First-principles data

Within r2SCAN+D4, Cl1 Nb1 O5 Sb2 (No. 2) is found to have a compression modulus of 40 GPa. Within HSE06, kesterite Cu₂ZnSiS₄ is found to have a theoretical direct gap E_g^dir of 2.98 eV, a volumetric mass density of 3.95 g/cc and an energy above the convex hull of competing phases of -26 meV per atom. Experiment gives Cu2ZnSiS4 (orthorhombic wurtz-stannite, Pmn21) a density of 3.97 g/cm³ (calculated from X-ray cell). Experiment gives Cu2ZnSiS4 (wurtz-stannite, Pmn21) a smallest direct gap of 3.32 eV (300 K). O3 Ru1 Sr1 (No. 63) was studied in r2SCAN, where its shear modulus G equals 93 GPa and its modulus of elasticity equals 235 GPa. When O3 Ru1 Sr1 (Pnma) is measured, the shear modulus is 60.1 GPa (sound velocities) and the Young's modulus is 161 GPa (sound velocities). Within r2SCAN+rVV10, Ac1 As2 Cu1 (112) (No. 11) is found to have an E_vac − E_F of 3.7 eV. N6 Rb1 Sc2 Ti3 (No. 164) was studied in r2SCAN, where its net magnetic moment μ equals 0.0 μB per atom. Within r2SCAN, B2 Ni3 Pd1 (No. 42) is found to have a theoretical E_gap of 0.0 eV. Within r2SCAN, Li31MnO8SeCl15 (P2) is found to have a formation energy of -2.0 eV/atom. BaCu13 (Fm-3c) was studied in r2SCAN, where its net magnetic moment μ equals 0.0 μB per atom. Te2 Y1 (No. 12) was studied in r2SCAN, where its volume equals 35 Å3/atom. C5 Hf5 N5 Sc2 Zr3 (No. 13) was studied in r2SCAN, where its net magnetic moment μ equals 0.0 μB per atom. Ga4 Mg9 Ni6 O21 (No. 8) was studied in HSE06, where its net magnetic moment μ equals 0.0 μB per atom. Within r2SCAN, Ag24 Be1 Ca7 F48 (110) (No. 8) (remark: perhaps lowered by a distortion) is found to have a γ_surf of 0.3 J/m^2.